With revPBE, we obtain for MnGa$_{4}$ [#229] a spin moment of Mn of 1.31 μB. As measured, it has an ordered moment of 0.8 μB (for Mn, at 1.5 K, by neutron powder diffraction, on a polycrystal). Calculations on cubic perovskite potassium trifluoromanganate with rev-vdW-DF2 yield a spin moment of Mn of 4.11 μB. Experiment gives it an ordered moment of 5 μB (perovskite, for Mn).